First-principles data

We ran r2SCAN+rVV10 on tetragonal ordered AgSe$_{0.5}$S$_{0.5}$ [No. 115] and found that its formation energy is 0.13 eV per atom.
We ran DFT-HSE06 on rhombohedral Al1 Ge1 Si3 Te1 [No. 166] and found that its calculated band gap is 1.30 eV.
When orthorhombic Hf1 N4 Sc3 [No. 65] (start: r²SCAN) is calculated with G0W0@r2SCAN, the lifetime of electrons at 2 eV by G0W0 is 6.6 fs, the inelastic mean free path of electrons at 2 eV by G0W0 is 5.3 nm and the inelastic mean free path of electrons at 5 eV by G0W0 is 0.8 nm.
We ran DFT-r2SCAN on Mg3Ga9O16 [P-4m2] and found that its shear modulus is 79 GPa and its Young's modulus is 208 GPa.
We ran r2SCAN+rVV10 on tetragonal Ge3 Se10 Zn4 [No. 122] and found that its bulk modulus is 46 GPa.
When the (12-1) surface of monoclinic Ga3 Si1 Ti1 V11 [No. 8] is calculated with DFT-PBEsol, the surface energy is 2.49 J/m².
We ran DFT-HSE06 on monoclinic Mn5 O12 Ti1 [No. 12] and found that its calculated band gap is 2.00 eV.
We ran DFT-PBEsol on wurtzite BeO [P63mc] and found that its volume is 6.9 Å³ per atom. In the lab, it shows a volume of 6.90 Å³/atom (diffraction).
We ran DFT-PBEsol on LiMg6B2 [P-6m2] and found that its magnetic moment is 0.00 μB per atom.
We ran DFT-r2SCAN on rhombohedral Ir4 Pt1 [No. 166] and found that its magnetic moment is 0.00 μB per atom.
When Mn2HF3 [P-3m1] is calculated with r2SCAN+U, the volume is 12.9 Å³ per atom.
We ran DFT-PBEsol on FeSb2 [Pnnm] and found that its shear modulus is 84 GPa and its Young's modulus is 205 GPa.